Formula, Symmetry, Case, Method, Remark, Result, experiment
β-Ge3N4, P63/m, "(0001) surface, 7.7 Å film", PBE+D3, -, electron affinity χ 5.17 eV, -
trigonal ordered Si0.5Ge0.375Sn0.125, "P3m1, No. 156", "P_{Sn} defect, substitution level 1/4", DFT (PBEsol), -, unit-cell edge length a 3.957 Å; unit-cell parameter c 13.10 Å; average bond length at the dopant site (4 nearest neighbors) 2.415 Å; relative change in mean atomic volume -1.805 %, -
α-SnO, P4/nmm, "sheet, 2 layers", PBE+D3(BJ), -, electron affinity χ 3.48 eV, "SnO (P4/nmm): electron affinity 3.8 eV (printed film about 4 nm thick, UPS)"
cubic Zr (zirconium), "Fm-3m, No. 225", "(001) surface, 8.9 Å slab", r2SCAN meta-GGA, -, vacuum work function 3.96 eV, "Zr (phase not stated): work function 4.1 eV (polycrystal, Richardson value with fitted prefactor, thermionic emission)"
hexagonal Ti2PbC, "P63/mmc, No. 194", -, DFT (PBE), -, density of states within about 0.4 eV of the Fermi energy 0.537 states/eV per atom, -
orthorhombic ordered W0.5Mo0.5Te2, "Pmn21, No. 31", "freestanding sheet, 4-layer", PBE+D3(BJ), doubtful, vacuum work function 4.37 eV, -
beta-mercury sulfide, "F-43m, No. 216", "(110) surface, 12.5 Å slab", HSE06 hybrid DFT, -, calculated smallest direct gap 1.248 eV, "HgS (F-43m): optical gap 0.54 eV (film, absorption edge from transmission and reflection)"
monoclinic ordered In0.5Ga1.5O3, "Cm, No. 8", "neutral v_{Ga} defect (site 1 of 3), 30-atom supercell, elemental reference states", SevenNet-l3i5 (machine-learned potential), -, E_f 8.66 eV, -
hexagonal ZrN (zirconium nitride), "P63/mmc, No. 194", "(10-10) surface, 8.2 Å slab", r2SCAN meta-GGA, doubtful: it includes the strain energy of another functional's geometry, surface energy γ 2.19 J m⁻², -
C15 ZrMo2, -, -, DFT (PBE), -, density of states within about 0.4 eV of the Fermi energy 0.650 states/eV per atom, -
Li4Mg2SiSn, Cmm2, "neutral Li vacancy (site 1 of 5), 32-atom cell", DFT (PBEsol), doubtful, net magnetic moment of the simulation cell (spin only) 0.086 μ_B; maximum local spin moment 0.005 μ_B, -
hexagonal gallium phosphide, -, "(10-10) surface, 13.3 Å slab", HSE06@PBE, -, ionization potential (IP) 5.63 eV, GaP (F-43m): ionisation energy 6 eV (approximate)
hexagonal cesium nickel fluoride, "P63/mmc, No. 194", "neutral v_{Ni} defect, simulation box of 30 atoms", DFT (PBE), -, net magnetic moment of the simulation cell (spin only) 12 μ_B; maximum local spin moment 1.919 μ_B, -
orthorhombic Al2GaPAs2, "Imm2, No. 44", -, r2SCAN meta-GGA, -, calculated energy band gap 1.79 eV, -
GaTe (gallium telluride), -, "neutral Te_{Ga} defect in a sheet, biaxially strained in plane by +2.4%, supercell of 36 atoms, tellurium-rich", DFT (PBE), -, E_f 1.43 eV, -
trigonal B3N2P, "P3m1, No. 156", -, DFT-LDA, -, density of states within about 0.4 eV of the Fermi energy 0.055 states/eV per atom, -
cubic Cu (copper), "Fm-3m, No. 225", -, EAM (force field), -, arithmetic mean of the Voigt and Reuss shear moduli 47.88 GPa; VRH-averaged elastic modulus E 128.9 GPa; single-crystal elastic constant C11 171.3 GPa; single-crystal elastic constant C12 124.0 GPa; single-crystal elastic constant C44 76.50 GPa; polycrystalline Poisson's ratio ν (Hill average) 0.346, "shear modulus 45 GPa (approximate), Young's modulus 117 GPa (fcc), C11 168.3 GPa (fcc), C12 121.4 GPa (A1, single crystal, 298 K, adiabatic), C44 75 GPa (single crystal, 300 K), Poisson's ratio 0.34 (polycrystal, 295 K)"
Sn3S4Se2, C2/m, -, PBE+D3(BJ), doubtful, hole eff. mass (directional harmonic avg.) 0.610 m_e, -
monoclinic Tl2BiSbSe4, "C2/m, No. 12", "(010) surface, 10.5 Å slab", DFT (PBEsol), -, average nearest-neighbour interatomic distance 2.874 Å; film thickness (nucleus to nucleus) 8.495 Å; minimum interatomic distance 2.698 Å, -
trigonal GeSi2C2Sn, "P3m1, No. 156", "Ga_{Ge} defect, substitution level 1/4", TPSS, doubtful: it includes the strain energy of another functional's geometry, ΔE_sub -0.14 eV, -
NbSiC2, P3m1, "(11-20) surface, 8.0 Å film", DFT (PBE), -, vacuum work function 3.99 eV, -
monoclinic RuCuAl4, "P21/m, No. 11", "(100) surface, 4.1 Å slab", DFT (PBE), -, vacuum work function 4.18 eV, -
rocksalt barium telluride, "Fm-3m, No. 225", "neutral v_{Te} defect, simulation box of 32 atoms", DFT (PBE), -, calculated largest energy gap near the Fermi level 1.683 eV; calculated energy of the lowest unoccupied state relative to the highest occupied state 0.000 eV, -
monoclinic YSc2In3N6, "C2/m, No. 12", -, DFT (PBEsol), -, calculated energy band gap 0.26 eV, -
B1 aluminum nitride, -, "(110) surface, 21.5 Å slab", DFT (PBEsol), -, electron affinity χ 3.35 eV, AlN (P63mc): electron affinity 1.9 eV
rhombohedral CuCrS2 (copper chromium disulfide), "R3m, No. 160", -, DFT (PBEsol), -, cell volume per atom 15.7 Å³/atom, "volume 16.35 Å³/atom (300 K, diffraction)"
tetragonal ordered Hf0.5Ti0.5O2, "I-4m2, No. 119", "(100) surface, 7.7 Å slab", HSEsol, -, calculated smallest direct gap 5.028 eV, -
orthorhombic Ti2CN, "Cmmm, No. 65", "Sn_{Ti} defect (site 1 of 4), x_Sn = 6.25%", r2SCAN+rVV10, -, density of states within about 0.4 eV of the Fermi energy 0.289 states/eV per atom, -
hexagonal Co2CuAg, "P-6m2, No. 187", "Au_{Co} defect (next to 6 Co and 6 Cu), x_Au = 6.25%", AM05, -, density of states within about 0.4 eV of the Fermi energy 1.099 states/eV per atom; spin polarisation in the vicinity of the Fermi level -69.52 %; net magnetic moment of the simulation cell (spin only) 24.05 μ_B; maximum local spin moment 1.686 μ_B, -
2-manganese tetraphosphide, -, "Sn_{P} defect (site 1 of 4), substitution level 1/24", DFT (PBE), -, net magnetic moment of the simulation cell (spin only) 0.920 μ_B; maximum local spin moment 0.268 μ_B, -
rhombohedral Ga2NAs, "R3m, No. 160", "(11-20) surface, 7.3 Å slab", r2SCAN meta-GGA, -, electron affinity χ 4.45 eV, -
ferroelectric SnPS3, -, "neutral S_{P} defect (site 2 of 2), 40-atom supercell, elemental reference states", DFT-LDA, doubtful: it includes the strain energy of another functional's geometry, E_f 2.45 eV, -